First-principles data

crystal & symmetry & functional & volume per atom [A^3/atom] & measured \\
\hline
chromium niobate & I$\bar{4}$m2, No. 119 & MACE-MPA-0 (machine-learned potential) & 12.6 & - \\
ordered Si$_{0.5}$Ge$_{0.5}$ & C2/m, No. 12 & GFN1-xTB (tight binding) & 23.2 & - \\
CoRuNi$_3$Si$_{10}$ & Imm2, No. 44 & PET-OMat-S (machine-learned potential) & 13.5 & - \\
NaYbS$_2$ & R$\bar{3}$m, No. 166 & DFT-PBEsol & 21.3 & volume 22.07 Å³/atom (diffraction) \\
CsCl-type cesium iodide & Pm$\bar{3}$m, No. 221 & AM05 & 48.2 & volume 47.62 Å³/atom (diffraction) \\
Al$_3$AsP$_2$ & Cmc2$_1$, No. 36 & r²SCAN+D3(BJ)-ATM & 21.1 & - \\
ordered W$_{0.5}$Mo$_{0.5}$Si$_2$ & Cmmm, No. 65 & DFT (LDA) & 13.1 & - \\
Ga$_2$NAs & P3m1, No. 156 & PET-OMat-S (machine-learned potential) & 17.3 & - \\